Simulation summary

When tetragonal magnesium nickel oxide (MgNiO2) (space group I41/amd, No. 141) (biaxially strained by +1% in the (001) plane) is calculated with MACE-MPA-0 (machine-learned potential) (remark: not the ground state), the frequency of the lowest Γ-point optical mode (negative values denote imaginary frequencies) is 171.7 cm^-1. We ran GGA-PBEsol on WRu2Cu (space group Ama2) and found that its bulk resistivity at room temperature is 29.6 uOhm cm. We ran DFT-LDA on tetragonal AgAuSn intermetallic (space group I4mm, No. 107) and found that its mean density of states in a window of roughly ±0.2 eV centred on EF is 0.282 states/eV per atom and its average band velocity magnitude at EF is 10.48 10⁵ m/s. We ran PET-OMat-S (machine-learned potential) on hexagonal CsBC (space group P-6m2, No. 187) and found that its volume per atom is 15.4 Å3/atom. We ran GGA-PBEsol on orthorhombic tantalum molybdenum nitride (Ta5MoN6) (space group Imm2, No. 44) and found that its volume per atom is 11.1 Å3/atom. We ran SevenNet-l3i5 (machine-learned potential) on rhombohedral yttrium indium telluride (YInTe2) (space group R-3m, No. 166) and found that its frequency of the lowest Γ-point optical mode (negative values denote imaginary frequencies) is 40.21 cm^-1. When triclinic InAsSSe3 (space group P1, No. 1) is calculated with AM05, the volume per atom is 28.8 Å3/atom. When orthorhombic TaW3 intermetallic (space group Cmcm, No. 63) is calculated with r²SCAN, the λe-ph is 0.168 and the conduction-electron mean free path at 300 K is 26.20 nm. We ran PET-OMAD-S (machine-learned potential) on trigonal In3GaN3As (space group P3m1, No. 156) and found that its frequency of the lowest Γ-point optical mode (negative values denote imaginary frequencies) is 34.58 cm^-1. We ran r²SCAN on tetragonal MgRhCu2 intermetallic (space group P4/mmm, No. 123) and found that its phonon-limited basal-plane resistivity at 300 K is 7.817 uOhm cm, its c-axis ρe-ph at 300 K is 9.414 uOhm cm, its λe-ph is 0.214 and its conduction-electron mean free path at 300 K is 12.62 nm. Measurements on NaBr (Fm-3m) find a band gap of 7.5 eV (NaCl structure). We ran rSCAN on B1 NaBr and found that its calculated lowest direct band-gap energy E_dir is 4.836 eV. We ran DFT-LDA on cubic TiTaCr4 intermetallic (space group F-43m, No. 216) and found that its volume per atom is 12.8 Å3/atom. We ran HSE on tetragonal VPbO2H (space group P4/mmm, No. 123) (remark: not the ground state) and found that its volume per atom is 11.7 Å3/atom. We ran HSE03 on L10 FeNi (space group P4/mmm, No. 123) (remark: doubtful: it relaxed to a cell whose proportions differ from the given one's by over 8%) and found that its calculated bandgap energy is 0.00 eV. When tetragonal Pd2RhAl intermetallic (space group P4/mmm, No. 123) is calculated with HISS, the incompressibility is 202 GPa. When monoclinic Pt2PbSrBa2O6 (space group Cm, No. 8) (biaxially strained by +1.6% in the (010) plane) is calculated with GGA-PBEsol, the calculated lowest direct band-gap energy E_dir is 0.848 eV. We ran HSE on tetragonal MnSr2O2Cl2 (space group I4/mmm, No. 139) (+0.8% [001] uniaxial strain) and found that its calculated bandgap energy is 1.35 eV. We ran r2SCAN+D3(BJ)-ATM on rhombohedral Sn3GeSi6 (space group R3m, No. 160) ([0001]–[11-20] shear strain: +3.38%) (remark: doubtful: the gap is so narrow that the bands may be crossed or inverted) and found that its calculated lowest direct band-gap energy E_dir is 0.114 eV. We ran r²SCAN on trigonal indium aluminum arsenide (In3AlAs4) (space group P3m1, No. 156) (biaxially strained by -0.75% in the (0001) plane) and found that its frequency of the lowest Γ-point optical mode (negative values denote imaginary frequencies) is 37.92 cm^-1. When orthorhombic titanium ruthenium silicide (Ti2RuSi2) (space group Immm, No. 71) is calculated with HSE (remark: without LO-TO splitting), the highest-frequency Γ mode without LO–TO splitting is 517 cm^-1. When monoclinic Bi2Ba6SbBr3 (space group C2/m, No. 12) is calculated with SevenNet-0 (machine-learned potential), the G_VRH is 15.80 GPa, the modulus of elasticity (Hill average) is 41.75 GPa, the largest normal-mode wavenumber at the simulation cell's Brillouin-zone center is 134.9 cm^-1, the enthalpy of mixing ΔH_mix from the R-3m end members Ba2SbBr and Ba2BiBr is -0.016 meV per atom, the isotropic Poisson ratio (VRH) is 0.321 and the longitudinal acoustic velocity (polycrystalline average) is 3.385 km s⁻¹. We ran PBEsol+D3(BJ) on rhombohedral NaSbSe2 (space group R-3m, No. 166) (biaxially strained by +0.75% in the (11-20) plane) and found that its volume per atom is 24.8 Å3/atom. We ran BLYP on rhombohedral NiGeO3 (space group R-3, No. 148) and found that its maximum atom-resolved spin moment is 1.557 Bohr magnetons. As measured, unstrained Ta2O5 (Amm2) has a band gap of 4.0 eV (powder, diffuse reflectance). When Ta2O5 (space group C2/m) (+2% biaxial strain in the (100) plane, other dimensions held) is calculated with HSE, the calculated lowest direct band-gap energy E_dir is 4.255 eV. Measurements on unstrained CaSiO3 (pseudowollastonite, C2/c) find a density of 2.9 g/cm³. When two-layer pseudowollastonite (CaSiO3) (+2.4% [001] uniaxial strain) is calculated with r²SCAN, the lattice parameter along the a axis is 11.75 angstrom, the lattice parameter b is 6.775 angstrom, the lattice constant c is 10.77 angstrom, the theoretical density is 2.904 g/cm3, the average nearest-neighbor distance is 1.746 angstrom and the shortest Ca nearest-neighbour distance is 2.269 angstrom. When trigonal calcium cadmium copper arsenide (Ca3Cd2Cu2As4) (space group P-3m1, No. 164) is calculated with DSH, the calculated bandgap energy is 0.97 eV. We ran vdW-DF on tetragonal Ta2Hf5 intermetallic (space group I4/mmm, No. 139) and found that its formation enthalpy is 0.10 eV/atom. When In2AsN (space group P4/mmm) is calculated with HSE, the frequency of the lowest Γ-point optical mode (negative values denote imaginary frequencies) is -202.7 cm^-1. We ran rev-vdW-DF2 on AgAlIn2 (space group Amm2) and found that its mean density of states in a window of roughly ±0.2 eV centred on EF is 0.385 states/eV per atom and its average band velocity magnitude at EF is 10.77 10⁵ m/s. When tetragonal TiTaAu intermetallic (space group P4/nmm, No. 129) is calculated with DFT-LDA, the mean density of states in a window of roughly ±0.2 eV centred on EF is 0.894 states/eV per atom. When tetragonal YSrNO (space group P4/mmm, No. 123) is calculated with TM, the calculated bandgap energy is 0.60 eV. We ran PET-OMat-S (machine-learned potential) on rhombohedral LaRhNiZn intermetallic (space group R3m, No. 160) (remark: without LO-TO splitting) and found that its highest-frequency Γ mode without LO–TO splitting is 231 cm^-1.